Computed values

Ga4P3N (Cm) by DFT (PBEsol) (remark: doubtful: it relaxed to a cell whose proportions differ from the given one's by over 8%) → calculated band-gap energy 0.00 eV
Ta3NbS8 (P-3m1), sheet, 2 layers by optB88-vdW (remark: doubtful) → electronic density of states near the Fermi level (within about 0.2 eV) 0.507 states/eV per atom
Hf1 S5 Se1 Sn2 (Cm, #8), sheet, number of layers: 1 by PBE+D3(BJ) → EA 5.52 eV
YNbO4 (P2/c) by DFT (PBEsol) → calculated lowest direct band-gap energy E_dir 3.726 eV [experiment: YNbO4 (monoclinic fergusonite, C2/c): band gap 4.55 eV (powder, UV-vis diffuse reflectance)]
Si7Ge (P-43m) by Tersoff (force field) → polycrystalline shear modulus in the Voigt-Reuss-Hill approximation 53.00 GPa, polycrystalline Young's modulus (Hill) 134.0 GPa, mixing energy relative to Si and Ge in the Fd-3m structure 3.062 meV/atom, ν (Hill average) 0.264, Vickers hardness HV from an empirical formula 8.002 GPa, isotropic aggregate VP 7.760 km/s
Si2CGe (Pmn21), neutral Si vacancy (4-fold site), 32-atom cell by r²SCAN+D3(BJ) → electronic density of states near the Fermi level (within about 0.4 eV) 0.085 states/eV per atom
rock-salt indium monoselenide by DFT-LDA → mean atomic volume 23.9 Å³/atom
SiP, As substituting for P (site 3 of 3) in a sheet, 1 in 18 by PBE0@PBE → calculated largest gap near EF 3.297 eV, calculated energy separation between the highest filled and lowest empty states 3.297 eV
Al2 N1 P1 (R3m, #160), neutral interstitial Li atom, biaxially strained by +0.75% in the (0001) plane (ordered-cell indices), supercell of 28 atoms, chemical potentials of the pure elements by PBEsol+D3(BJ) (remark: doubtful: it includes the strain energy of another functional's geometry) → defect formation enthalpy ΔHf -0.49 eV
tin dioxide (SnO₂) (Pbca, #61), (010)-oriented surface, 14.5 Å thick film by DFT (PBEsol) → EA 6.69 eV [experiment: SnO2 (P42/mnm): electron affinity 4.9 eV]
Cl1 Cs1 H1 K1 (P4mm, #99), Cl-site Br, 1 of 8 replaced by r²SCAN+D3(BJ) (remark: doubtful: it includes the strain energy of another functional's geometry) → substitution energy 0.31 eV
GaAlN2 (Pmc21), (010) surface, 16.3 Å film by PBE0@PBE → calculated band-gap energy 4.36 eV
Zn2SSe (Pmc21) by DFT-LDA → mean atomic volume 20.6 Å³/atom
HfSiC2 (R3m), (11-20) surface, 9.8 Å film by DFT (PBEsol) → specific surface energy 1.54 J m⁻²
Al5 Ni2 (P6₃/mmc, #194), neutral Ni vacancy (9-fold site), 28 atoms/cell by DFT (PBE) → electronic density of states near the Fermi level (within about 0.4 eV) 0.384 states/eV per atom
Mo2 Nb1 O8 Ta1 (Cmm2, #35) by CHGNet 0.3.0 (machine-learned potential) (remark: doubtful: it relaxed to a cell whose proportions differ from the given one's by over 8%) → polycrystalline shear modulus in the Voigt-Reuss-Hill approximation 45.50 GPa, polycrystalline Young's modulus (Hill) 125.2 GPa, highest zone-center phonon frequency of the computed cell 701.6 1/cm, alloy formation enthalpy from the P-421m parent compounds MoTaO₄ and MoNbO₄ 0.485 meV/atom, ν (Hill average) 0.376, isotropic aggregate VP 5.905 km/s
L10 NiFe (P4/mmm) by DFT (PBE) → electronic density of states near the Fermi level (within about 0.2 eV) 0.614 states/eV per atom, average electron speed at the Fermi level 4.615 10⁵ m/s, spin polarization near EF -28.54 %, largest local spin magnetic moment μ_spin 2.558 μB [experiment: Fe0.5Ni0.5 (alloy, Fm-3m): ordered moment 2.6 μB (for Fe, neutron diffraction and magnetometry)]
rock-salt indium nitride (Fm-3m, #225), neutral In vacancy, 32-atom supercell, N-rich conditions by DFT (PBE) → defect formation enthalpy ΔHf 4.13 eV
Cl1 Cs1 F1 Rb1(110) (P4mm, #99), 6.3 Å thick film by r2SCAN meta-GGA → IP 6.10 eV
Fe1 Ni2(100) (I4/mmm, #139), 5.0 Å thick film by r2SCAN meta-GGA → electronic density of states near the Fermi level (within about 0.2 eV) 1.116 states/eV per atom, spin polarization near EF -70.03 %, largest local spin magnetic moment μ_spin 3.103 μB
mixed-valence perovskite CsAuI₃ by DFT (PBEsol) → E_f -1.01 eV/atom
Ge1 Si2 (P1, #1) by DFT (PBEsol) → unit-cell edge length a 3.895 angstrom, b-axis lattice constant 6.747 angstrom, lattice parameter c 10.29 angstrom
aluminum arsenide (AlAs), (110) film, t ≈ 12 Å, outermost As atoms replaced with P by PBE0@PBE → calculated lowest direct band-gap energy E_dir 2.890 eV
As1 In3 P1 Sb1(010) (Imm2, #44), 6.5 Å thick film by DFT (PBEsol) → specific surface energy 0.56 J m⁻²